PET-OMAD-S+D3(BJ) (machine-learned potential) gives Cs3Bi intermetallic in Fm-3m a volume of 43.6 Å³/atom.
DFT (LDA) gives α-cristobalite SiO2 in P41212 a volume of 12.6 Å³/atom. In experiments on it, the volume is 14.35 Å³/atom (diffraction).
SevenNet-l3i5 (machine-learned potential) predicts that the lutetium aluminum oxide Lu3AlO6 in R-3 has a volume of 12.5 Å³/atom.
DFT-PBEsol predicts that MgSc3 intermetallic in Imm2 has a volume of 23.2 Å³/atom.